DFT results

Compound, Space group, Case, Theory, Remark, Result, experimental value
orthorhombic Ba2ZrTiO6, Amm2, +1% uniaxial strain along [100], PBE, -, electron band mass 0.75 m_e, -
Nb3ZrO8, Cmmm, +2.4% biaxial strain in the (010) plane, SevenNet-l3i5 (machine-learned potential), -, strain energy E_s 18.44 meV per atom; average in-plane stress (tensile positive) 11.58 GPa, -
Ge5Si7, Cm, -, PBEsol, -, E_form 0.02 eV per atom, -
double perovskite Ba2ZnMoO6, -, -, PBE, without LO-TO splitting, top zone-centre optical mode 746 1/cm, "highest zone-centre phonon 785 cm⁻¹ (powder, Raman)"
hexagonal ZnS, P6_222, -, PBEsol, -, ρ_calc 4.661 g cm⁻³; mean nearest-neighbour (NN) spacing 2.356 angstrom; a-axis lattice constant 3.743 angstrom; cell parameter along the c axis 8.586 angstrom; average S-site bond length (4 nearest neighbors) 2.356 angstrom, ZnS (phase not stated): density 4.102 g/cm³
cubic KMo2S6, Fd-3m, -, PBE, doubtful, "near-Fermi-level density of states (DOS, window half-width ≈ 0.4 eV) 0.605 states/eV per atom", -
In2ZrN2S2, P-6m2, -, PBE, without LO-TO splitting, top zone-centre optical mode 582 1/cm, -
VOBr, -, "sheet, +1% biaxial strain in its plane", optB86b-vdW+U, "doubtful: the run may have ended in a false, metastable or unconverged electronic or spin state", electron work function 5.77 eV, -
Si2N2O, Cmc21, "+3% biaxial strain in the (001) plane, other dimensions held", HSE06@PBE, -, computed smallest valence-to-conduction band gap at the same k-point 6.005 eV, -
TiSi2O6, C2, -0.8% uniaxial strain along [010], PET-MAD-S 1.6 (machine-learned potential), -, mean atomic volume 14.3 Å³ per atom, -
trigonal Hf4SSe7, P3m1, +1% biaxial strain in the (0001) plane, rev-vdW-DF2, -, a-axis lattice constant 3.770 angstrom; ρ_calc 7.140 g cm⁻³; mean nearest-neighbour (NN) spacing 2.665 angstrom; minimum first-shell coordination distance d_min of S 2.566 angstrom; longest S–X distance (X = first-shell neighbor) 2.566 angstrom; strain along the (0001) plane normal -0.376 %, -
tetragonal AgCuS, P4/nmm, at 8 GPa, SevenNet-0 (machine-learned potential), -, mean atomic volume 15.1 Å³ per atom, "AgCuS (Pmc21) at ambient pressure: volume 17.58 Å³/atom (13 K, diffraction)"
hexagonal SiSn, P6_3mc, -, optB88-vdW, -, bulk modulus B_0 55 GPa, -
rhombohedral PbSnS2, R-3m, -, PBE, -, mean atomic volume 26.4 Å³ per atom, -
rhombohedral CaCdC2O6, R-3, +1.5% biaxial strain in the (10-10) plane, PET-OMat-S (machine-learned potential), -, mean atomic volume 12.6 Å³ per atom, -
hexagonal HfZrN2, P-6m2, -, PBE, -, ρ_calc 10.38 g cm⁻³; mean nearest-neighbour (NN) spacing 2.278 angstrom; a-axis lattice constant 3.171 angstrom; cell parameter along the c axis 21.88 angstrom, -
trigonal In3GaTeSe3, P3m1, "-3.6% uniaxial strain along [1-100], other dimensions held", PBE+D3(BJ), -, mean nearest-neighbour (NN) spacing 2.623 angstrom; minimum first-shell coordination distance d_min of In 2.609 angstrom; longest In–X distance (X = first-shell neighbor) 2.793 angstrom, -
trigonal Pd3P2S8, P-3m1, "-1.5% biaxial strain in the (0001) plane, other dimensions held", PBE+D3(BJ), -, harmonic mean of the directional hole effective masses 1.124 m_e; strain energy E_s 1.541 meV per atom; average in-plane stress (tensile positive) -0.662 GPa, -
trigonal SnGeO4, P-3m1, -1% biaxial strain in the (0001) plane, LDA, -, strain energy E_s 3.224 meV per atom; average in-plane stress (tensile positive) -4.274 GPa, -
sillimanite (Al2SiO5), Pnma, -1% uniaxial strain along [001], PBEsol, -, longest Si–X distance (X = first-shell neighbor) 1.654 angstrom; average Poisson strain 0.257 %, -
rhombohedral Ca2MgZn3O6, R3, -, PBE, -, mean atomic volume 14.0 Å³ per atom, -
orthorhombic MnPd2Ni, Pmm2, +5.4% shear strain between [100] and [010], PBEsol, -, magnetization M 1.14 Bohr magnetons per atom, -
rhombohedral BaPb3, R-3m, +1.5% shear strain between [0001] and [11-20], LDA, -, computed bandgap energy 0.00 eV, "unstrained BaPb3 (R-3m): band gap 0 eV (a metal, no gap)"
rock salt NbC, -, at 4.5 GPa, CHGNet 0.3.0 (machine-learned potential), -, mean atomic volume 11.3 Å³ per atom, NbC (Fm-3m) at ambient pressure: volume 11.16 Å³/atom (diffraction)
hexagonal BaLi2, P6/mmm, on the lattice of BaAu2, r2SCAN, -, "near-Fermi-level density of states (DOS, window half-width ≈ 0.2 eV) 0.645 states/eV per atom; mean carrier speed at the Fermi energy 4.300 10⁵ m/s", -
monoclinic Al3InN4, Cm, +1.5% uniaxial strain along [010], PBEsol, -, strain energy E_s 2.016 meV per atom; uniaxial stress σ (positive in tension) 3.776 GPa, -
tetragonal Pb2HfTaO6, P4/mmm, -, PBE, doubtful: it includes the strain energy of another functional's geometry, E_form -2.26 eV per atom, -
PtS2, -, two-dimensional structure, GFN1-xTB (tight binding), without LO-TO splitting, top zone-centre optical mode 325 1/cm, -
tetragonal SrPbNb2O6, P4/mmm, -1% uniaxial strain along [001], PET-MAD-S 1.6 (machine-learned potential), -, mean atomic volume 13.2 Å³ per atom, -
galena (PbS), Fm-3m, -, r2SCAN, -, mean atomic volume 26.7 Å³ per atom, "volume 25.98 Å³/atom (200 K, diffraction)"
CuHgZnO3, Cm, at 8 GPa, PBEsol, -, ρ_calc 9.638 g cm⁻³; mean nearest-neighbour (NN) spacing 2.002 angstrom; average Cu-site bond length (4 nearest neighbors) 1.968 angstrom, -
murdochite-type Ni6MnO8, Fm-3m, -, r2SCAN, not the ground state, mean atomic volume 9.7 Å³ per atom, volume 9.60 Å³/atom (diffraction)